With DFT (PBEsol), we obtain for Ag3AsO4 (space group P-43n) a volume of 14.1 A^3/atom. In experiments on it, the volume is 14.31 Å³/atom (diffraction).
Calculations on SrMgSn (space group Pnma) with r2SCAN meta-GGA yield a volume of 29.5 A^3/atom. In the lab, it shows a volume of 29.35 Å³/atom (diffraction).
With r2SCAN meta-GGA, we obtain for B1 TaC a volume of 11.1 A^3/atom. Experiment gives it a volume of 11.04 Å³/atom (diffraction).
Calculations on Zr3Sn (space group Pm-3m) with r2SCAN meta-GGA yield a volume of 22.3 A^3/atom. Experimentally, Zr3Sn (Pm-3n) has a volume of 22.31 Å³/atom (diffraction).
Calculations on Bi<sub>3</sub>SbS<sub>2</sub>Se<sub>2</sub>Te<sub>2</sub> (space group Pm) with HSE06+D3 yield a volume of 29.9 A^3/atom.
With HSE06 hybrid DFT, we obtain for Ag<sub>2</sub>ClBr (space group Fmm2) a volume of 32.8 A^3/atom.
Calculations on Mg4TeS3 (space group Amm2) with SOGGA yield a volume of 25.6 A^3/atom.
With r2SCAN meta-GGA, we obtain for MgScNO (space group P4/mmm) a volume of 10.6 A^3/atom.
With r2SCAN meta-GGA, we obtain for Ni2AuSn2 (space group P3m1) a volume of 16.9 A^3/atom.
Calculations on Ce<sub>4</sub>N<sub>2</sub>Se<sub>3</sub> (space group C2/c) with SevenNet-0 (machine-learned potential) yield a volume of 23.5 A^3/atom.
With DFT (PBEsol), we obtain for Cu<sub>4</sub>Hg<sub>2</sub>Ge<sub>2</sub>Te<sub>3</sub>S<sub>5</sub> (space group Pm) a volume of 22.5 A^3/atom.
Calculations on Cs<sub>2</sub>TaCl<sub>4</sub>I<sub>2</sub> (space group I4/mmm) with r2SCAN meta-GGA yield a volume of 35.9 A^3/atom.
Calculations on CuInS<sub>2</sub> (space group Pna2<sub>1</sub>) with HSE06 hybrid DFT yield a volume of 21.6 A^3/atom. As measured, CuInS2 (I-42d) has a volume of 21.20 Å³/atom (diffraction).
With DFT (PBEsol), we obtain for K<sub>2</sub>CuO<sub>2</sub> (space group I4/mmm) a volume of 19.3 A^3/atom.
Calculations on Mg<sub>4</sub>ZnNi<sub>3</sub>O<sub>8</sub> (space group P-6m2) with r2SCAN meta-GGA yield a volume of 11.0 A^3/atom.
Calculations on LaBrI2 (space group P21/m) with r2SCAN meta-GGA yield a volume of 37.4 A^3/atom.